- Sc2TaNbO8 (P2), +2.4% uniaxial strain along [100]: MACE-MPA-0 (machine-learned potential) energy difference ΔE with respect to the unstrained lattice 3.337 meV atom⁻¹, longitudinal stress in uniaxial tension (+) or compression (−) 3.815 GPa
- Zr6PtZn (No. 200): SevenNet-0 (machine-learned potential) formation energy -0.28 eV per atom
- spinel FeCr2O4, -1% [110] uniaxial strain: DFT-PBEsol theoretical bandgap energy 0.00 eV; vs experiment: unstrained FeCr2O4 (Fddd): band gap 2.5 eV (single crystal, 10 K, optical conductivity onset from reflectivity)
- delta-WN (No. 187), +3.6% [1-100] uniaxial strain: DFT-PBE avg. transverse strain εT -0.832 %
- Sr2Cr2O5 (Pbam): DFT-r2SCAN theoretical Eg sampled on the k-grid (possibly larger than the full-zone gap, set to 0 when less than 0.1 eV) 0.62 eV
- Cr2AlC MAX phase: PET-OMat-S (machine-learned potential) average volume per atom 11.1 A^3/atom
- GaB2Al3As6 (No. 157): DFT (LDA) (remark: doubtful: it includes the strain energy of another functional's geometry) formation energy -0.17 eV per atom
- Li16Nb2N8O (No. 148), (0001)-plane biaxial strain: +0.8%: DFT-PBE average volume per atom 9.8 A^3/atom
- MgZnSi2N4 (No. 7), +3.6% [010]/[001] shear strain: PET-MAD-S 1.6 (machine-learned potential) energy difference ΔE with respect to the unstrained lattice 4.899 meV atom⁻¹, stress in shear 4.184 GPa
- HfTiGe2O8 (I-4m2), on the lattice of HfZrGe2O8: DFT-PBE mean nearest-neighbour distance 1.851 angstrom, mean distance d_avg of the 8 nearest atoms from the Ti site 2.188 angstrom
- BaTiS2H2 (No. 25): DFT-PBE electron band mass 0.54 m0
- PtPdS4 (No. 10): rev-vdW-DF2 crystallographic density Dx 6.773 g/cc, mean nearest-neighbour distance 2.400 angstrom, lattice constant a 4.721 angstrom, unit cell dimension b 3.587 angstrom, c lattice constant 6.221 angstrom, β (conventional cell) 90.03 °
- BaCuGaP2 (I-4m2): DFT-PBE (remark: doubtful) average DOS within approximately ±0.2 eV of the Fermi level 0.103 states/eV per atom
- CsCl-type CoTi: revTPSS (remark: doubtful) magnetic moment 0.44 Bohr magnetons per atom
- InAl3N3As (P3m1), +3% biaxial strain in the (0001) plane: DFT-PBEsol average volume per atom 14.8 A^3/atom
- IrCo3 (Cmmm), +3% biaxial strain in the (001) plane: DFT (LDA) magnetic moment 1.21 Bohr magnetons per atom
- 2H-SiC (No. 186), pressure: 10 GPa: DFT-PBE theoretical bandgap energy 2.23 eV; vs experiment: SiC (2H, P63mc) at ambient pressure: band gap 3.3 eV
- In2GaP2As (No. 44), (001)-plane biaxial strain: -0.75%: WC energy difference ΔE with respect to the unstrained lattice 0.964 meV atom⁻¹, mean in-plane stress σ∥ (positive = tensile) -0.736 GPa
- SnSeTe (No. 156), pressure: 2 GPa: PBE+D3(BJ) density of states at the Fermi energy 0.493 states/eV per atom, mean magnitude of the group velocity on the Fermi surface 7.685 10⁵ m/s
- LaNi2SnGe (I4mm): PET-OMat-S (machine-learned potential) lowest zone-centre optic mode frequency (negative when imaginary) -25.45 cm-1
- Pd2Ni2SiGe3 (No. 6), (001)-plane biaxial strain: +1%: DFT-PBEsol lattice constant a 5.556 angstrom, unit cell dimension b 3.510 angstrom, c lattice constant 5.868 angstrom, crystallographic density Dx 8.363 g/cc, mean nearest-neighbour distance 2.368 angstrom, d_min(Pd–first shell) 2.446 angstrom
- Zn2SeTe (P3m1): PET-MAD-S 1.6 (machine-learned potential) average volume per atom 25.6 A^3/atom
- SnSiO4 (No. 65), +2.4% (010) biaxial strain, out-of-plane dimension fixed: RPBE theoretical Eg (direct) 0.623 eV
- WMoN2 (No. 25), (010)-plane biaxial strain: +0.5%: DFT (LDA) lattice constant a 2.843 angstrom, unit cell dimension b 2.822 angstrom, c lattice constant 4.934 angstrom, crystallographic density Dx 12.91 g/cc, mean nearest-neighbour distance 2.152 angstrom, d_min(N–first shell) 2.139 angstrom
- FePdB2 (No. 26): DFT-r2SCAN (remark: doubtful) average DOS within approximately ±0.2 eV of the Fermi level 0.216 states/eV per atom
- GaTe, nanosheet: DFT-HSE06 theoretical Eg (direct) 2.049 eV
- MgZn3Sb2S (No. 123): DFT-r2SCAN average volume per atom 24.0 A^3/atom
- SnSi4 (No. 166): PET-OMAD-S (machine-learned potential) average volume per atom 22.6 A^3/atom
- InNO4 (No. 154), -1% [11-20] uniaxial strain: DFT-PBE average volume per atom 10.4 A^3/atom
- K4ZnP2 (No. 166), (0001)-plane biaxial strain: +1%: DFT-PBEsol lattice constant a 5.633 angstrom, c lattice constant 25.83 angstrom, crystallographic density Dx 1.991 g/cc, mean nearest-neighbour distance 2.814 angstrom, d_min(K–first shell) 3.196 angstrom, d_max from K to its first coordination shell 3.912 angstrom; vs experiment: unstrained K4ZnP2 (R-3m): a = 5.664, c = 26.101 Å (diffraction)
- NiZnSe2 (No. 166), (0001)-plane biaxial strain: -1.6%: PET-OMat-S (machine-learned potential) (remark: without LO-TO splitting) highest-frequency Γ mode without LO–TO splitting 209 cm-1
- YSbTe4 (No. 187), pressure: 4.5 GPa: DFT-PBE average volume per atom 30.2 A^3/atom